Q: What does r²SCAN give for CrMnAs (R-3m)?
A: The average volume per atom is 18 Å³ per atom.

Task: estimate the r²SCAN result for UMn2Si2 (I4/mmm).
Answer: average volume per atom 17 Å³ per atom
Experimentally, UMn2Si2 (I4/mmm) has a volume of 15.75 Å³/atom (diffraction).